Simulation summary

When unstrained GeO2 (P42/mnm) is measured, a = 4.396 Å (298 K, X-ray powder diffraction). When unstrained GeO2 (α, tetragonal, P42/mnm) is measured, the density is 6.239 g/cm³ (293 K). Within DFT (PBE), rutile GeO2 (space group P42/mnm) (biaxially strained by +1% in the (001) plane) is found to have a unit-cell edge length a of 4.531 angstrom, a c of 2.891 angstrom, a crystal density of 5.854 g/cc, an avg. NN distance r_NN of 1.898 angstrom, a distance from germanium to the closest atom in its first coordination shell of 1.898 angstrom and a distance from germanium to the furthest atom in its first coordination sphere of 1.973 angstrom.

Within DFT (PBE), AlInTe3 (space group P63/mmc) is found to have a bulk modulus K of 42 GPa.

Within r2SCAN meta-GGA, Ge2VSbS5 (space group P3m1) is found to have a largest on-site spin moment of 1.944 Bohr magnetons.

Al6N5P (space group P-6m2) was studied in DFT-LDA, where its harmonic average of the effective mass of holes over crystal directions equals 1.541 m_0.

Cd4Mg2S3Se3 (space group P3m1) (under 6 GPa) was studied in GLLB-SC, where its m_e* equals 0.20 m_0.

Bi2CdO4 (space group I4/mmm) (at 4 GPa) was studied in DFT (PBEsol), where its unit-cell edge length a equals 4.154 angstrom, its c equals 11.67 angstrom, its crystal density equals 9.806 g/cc, its avg. NN distance r_NN equals 2.252 angstrom and its average Bi-site bond length (4 nearest neighbors) equals 2.384 angstrom.

In the lab, PbZrO3 (Pbam) shows a volume of 14.25 Å³/atom (300 K, diffraction). Within DFT (PBE), cubic PbZrO3 (space group Pm-3m) is found to have a cell volume per atom of 14.7 Å³ per atom.

As measured, NaCl (Fm-3m) has a band gap of 8.5 eV (rock-salt, approximate). Within GW (G0W0@PBE), NaCl is found to have a theoretical band gap of 8.06 eV.

Experimentally, BN (P-6m2) at ambient pressure has an optical gap of 6.04 eV (deep-UV cryogenic micro-photoluminescence of the exciton). BN (space group P-6m2) (under 1 GPa) was studied in GW (G0W0@PBE), where its theoretical band gap equals 5.92 eV.

ordered In0.5Al0.5As0.5P0.5 (space group R3m) was studied in SevenNet-l3i5 (machine-learned potential) (remark: without LO-TO splitting), where its ω_max(Γ) equals 358 cm⁻¹.

Within WC, TiMoTe4 (space group P4/mmm) (biaxially strained by +1.5% in the (001) plane) is found to have a net magnetization of 0.42 μB per atom.

WMoSSe3 (space group P3m1) (+2% biaxial strain in the (0001) plane) was studied in PBE0@PBE, where its theoretical band gap equals 1.80 eV.

ordered Ga0.5Al0.5As (space group P-4m2) (keeping the GaAlP2 lattice) was studied in GLLB-SC, where its theoretical direct band gap equals 2.053 eV.

Within DFT-LDA, Nb4TaCrN6 (space group P3m1) is found to have a net magnetization of 0.00 μB per atom.

Within PET-MAD-S 1.6 (machine-learned potential), ordered Mg0.5Zn0.5O (space group Pmc21) (remark: without LO-TO splitting) is found to have an ω_max(Γ) of 559 cm⁻¹.

Within PET-OMat-S (machine-learned potential), TaNbP2 (space group P3m1) is found to have a formation energy of -0.10 eV/atom.

Ti4GeSi7 (space group C2) was studied in DFT (PBEsol), where its density of states N(E) averaged over approximately E_F ± 0.4 eV equals 0.365 states/eV per atom.

Within PBE+U, MnLiF4 (space group Pbcn) is found to have a formation energy of -2.94 eV/atom.

Mn3BaO4 (space group R-3c) was studied in PBE+U, where its largest on-site spin moment equals 4.490 Bohr magnetons.

Within MACE-MPA-0 (machine-learned potential), LiSbTe2 (space group P-3m1) (-1% uniaxial strain parallel to [0001]) is found to have a strain energy of 0.263 meV per atom and an applied uniaxial stress (σ > 0 for tension) of -0.300 GPa.

Within HSE06@PBE, CdSiMoO6 (space group P312) (under uniaxial strain of +3.6% in the [1-100] direction, other dimensions fixed) is found to have a theoretical direct band gap of 3.842 eV.

ordered Hf0.5Zr0.5NiAl (space group P-62m) was studied in DFT (PBEsol), where its cell volume per atom equals 15.4 Å³ per atom.

GeCO4 (space group F-43m) was studied in MACE-MPA-0 (machine-learned potential), where its lowest q = 0 optical phonon frequency ν_opt (minus sign if imaginary) equals -258.9 cm⁻¹.

Within DFT (PBEsol), MgSrS2 (space group R-3m) is found to have a lowest q = 0 optical phonon frequency ν_opt (minus sign if imaginary) of 137.5 cm⁻¹.